Thermal expansion at 300 K, by material and method

pyrite-type RuSe2. Calculations give 7.517 10⁻⁶/K with DFT-r2SCAN, 6.932 10⁻⁶/K with DFT-PBEsol and 8.338 10⁻⁶/K with PET-OMAD-S (machine-learned potential). In the lab it is 8.87 10⁻⁶/K (powder, 298 K, X-ray diffraction).

orthorhombic LaInO3. Calculations give 7.8 10⁻⁶/K with DFT-r2SCAN and 7.8 10⁻⁶/K with r2SCAN, quasi-harmonic to first order. Measurements give 8.4 10⁻⁶/K (polycrystal, 300 to 1100 K, quartz dilatometer).

C40 NbSi2 (P6422). Calculations give 8.224 10⁻⁶/K with PET-OMAD-S (machine-learned potential) and 6.902 10⁻⁶/K with DFT-PBEsol. Measurements give 11.7 10⁻⁶/K (273 to 1473 K).

B1 NaI. Calculations give 44.25 10⁻⁶/K with PET-OMAD-S (machine-learned potential), 41.79 10⁻⁶/K with DFT-PBEsol, 46.51 10⁻⁶/K with DFT-PBE and 36.38 10⁻⁶/K with DFT (LDA). In the lab it is 48 10⁻⁶/K (NaCl type) and 44.7 10⁻⁶/K (300 K).